First-principles data

With PET-OMat-S (machine-learned potential), we obtain for AuAlS$_2$ (P6$_3$/mmc, hexagonal) an E$_f$ of -0.73 eV atom⁻¹.
Calculations on TaNbV$_4$ (F$\bar{4}$3m, cubic) with rVV10 yield a theoretical E$_{gap}$ of 0.00 eV.
Experiment gives unstrained BaTiO3 (orthorhombic, Amm2) a refractive index of 2.395 (at 589 nm, least principal value). Experiment gives unstrained BaTiO3 (tetragonal perovskite, P4mm) an electronic permittivity of 5.3 (single crystal, ellipsometry). Calculations on BaTiO$_3$ (BTO) (Amm2, orthorhombic) ([001], [010] shear strain component = +1.5%) with DFT (r2SCAN) yield a lowest zone-center optical phonon frequency (negative if imaginary) of -73.53 cm⁻¹, a one-third of the trace of the high-frequency dielectric tensor of 5.303 and a directionally averaged long-wavelength refractive index of 2.303.
With hybrid DFT (HSE06), we obtain for SnSb$_2$Te$_4$ (R$\bar{3}$m, rhombohedral) a theoretical E$_{gap}$ of 0.53 eV.
With GFN1-xTB (tight binding), we obtain for Ti$_4$HfC$_4$ (I4/m, tetragonal) a V/N of 11.4 A^3/atom.
Calculations on InAlTe$_3$ (P2$_1$/m, monoclinic) with DFT (LDA) yield a CBM effective mass of 0.44 m0.
In experiments on CuCNS (Pbca), the volume is 16.53 Å³/atom (diffraction). Calculations on β-CuCNS (P6$_3$mc, hexagonal) with optPBE-vdW yield a V/N of 17.7 A^3/atom.
With DFT (r2SCAN), we obtain for CaTiIrIn (F$\bar{4}$3m, cubic) a bulk modulus of 124 GPa.
Calculations on NbTa$_2$Mo$_3$ (Amm2, orthorhombic) (at the lattice parameters of NbW$_2$Mo$_3$) with r²SCAN+SOC yield a theoretical E$_{gap}$ of 0.00 eV.
Calculations on CsKNaAu3Bi2 (R3m) with r²SCAN+SOC yield a V/N of 31.2 A^3/atom.
With PET-OMAD-S (machine-learned potential), we obtain for W$_2$Nb (Cmcm, orthorhombic) (+2.4% biaxial strain in (100), no Poisson relaxation) (remark: without LO-TO splitting) a highest-frequency Γ mode without LO–TO splitting of 224 cm⁻¹.
Calculations on MgPt$_6$Cu (Fm$\bar{3}$m, cubic) with DFT (LDA) yield a polycrystalline longitudinal sound velocity of 4.532 km s⁻¹, a speed of sound (shear waves, polycrystal) of 2.241 km s⁻¹ and a Θ$_D$ (elastic) of 308.2 K.